{"compound": "In4Ga3Te6Se", "space_group": "P-1", "method": "MACE-MPA-0 (machine-learned potential)", "volume [A^3/atom]": 28.2}
{"compound": "Sr3PtAlIn2Sn2", "space_group": "Amm2", "method": "r2SCAN-L", "volume [A^3/atom]": 27.1}
{"compound": "Mn2CoBi3S6", "space_group": "C2/m", "method": "r²SCAN", "remark": "doubtful", "volume [A^3/atom]": 21.5}
{"compound": "Zr5Se4", "space_group": "I4/m", "method": "PBEsol", "volume [A^3/atom]": 21.4}
{"compound": "CsCl-type PdMg", "space_group": "Pm-3m", "expt.": "volume = 15.19 Å³/atom (diffraction)", "method": "PBEsol", "volume [A^3/atom]": 15.5}
{"compound": "CoPtCu4", "space_group": "P-3m1", "method": "PBEsol", "volume [A^3/atom]": 12.0}
{"compound": "orthorhombic antimony(III) selenide", "expt.": "volume = 26.92 Å³/atom (diffraction)", "method": "LDA", "volume [A^3/atom]": 26.1}
{"compound": "Pt2AgCu4", "space_group": "R3m", "method": "PBEsol", "volume [A^3/atom]": 13.3}
{"compound": "V2Pd3Au3", "space_group": "Fmmm", "method": "PBEsol", "volume [A^3/atom]": 15.3}
{"compound": "Ga2Al3SbP4", "space_group": "Cm", "method": "r²SCAN", "volume [A^3/atom]": 21.9}
{"compound": "Nb2S", "space_group": "P4/nmm", "method": "PET-MAD-S 1.6 (machine-learned potential)", "volume [A^3/atom]": 18.4}
{"compound": "NaH2I", "space_group": "P21/m", "method": "r2SCAN+D3(BJ)", "volume [A^3/atom]": 23.0}